DFT results

1. CTe$_2$ (P4$_2$/mnm), 2 GPa: rVV10 mean atomic volume 30.5 Å³/atom
2. ilmenite-type LiNbO3 (R-3), +2.25% uniaxial strain along [1-100]: PET-OMat-S (machine-learned potential) mean atomic volume 11.7 Å³/atom; vs measured: unstrained LiNbO3 (R-3): volume = 11.26 Å³/atom (diffraction)
3. Ni$_2$ZnSi$_2$ (C2/m): PBEsol mean atomic volume 13.5 Å³/atom
4. NaCaTiBiO6 (F-43m, cubic): MACE-MPA-0 (machine-learned potential) mean atomic volume 13.3 Å³/atom
5. TaNb$_6$Co$_6$ (R$\bar{3}$m), under biaxial strain of +1.5% in the (10$\bar{1}$0) plane: PBEsol mean atomic volume 14.1 Å³/atom
6. C7H9NO2S (P1), at 2 GPa: r2SCAN+D3(BJ) (remark: doubtful: the cell isn't fully relaxed) mean atomic volume 8.5 Å³/atom; vs measured: C7H9NO2S (P1) at ambient pressure: volume = 10.14 Å³/atom (295 K, diffraction)
7. Mg$_5$PdIn$_2$ (I4/mmm): PBEsol mean atomic volume 19.9 Å³/atom
8. Ir$_4$CuAuZn$_6$ (C2/m), ordered, space group C2/m: r2SCAN mean atomic volume 13.7 Å³/atom
9. CoAg$_2$CuSn$_2$ (Immm): PBEsol (remark: not the ground state) mean atomic volume 17.3 Å³/atom
10. In$_5$C$_3$N (P6$_3$mc), under biaxial strain of +0.75% in the (10$\bar{1}$0) plane: vdW-DF2 mean atomic volume 19.0 Å³/atom
11. PdRu$_5$Ge$_3$ (Amm2): PBEsol mean atomic volume 14.2 Å³/atom
12. Y$_3$AlO$_6$ (R3), 12 GPa: MACE-MPA-0 (machine-learned potential) mean atomic volume 12.1 Å³/atom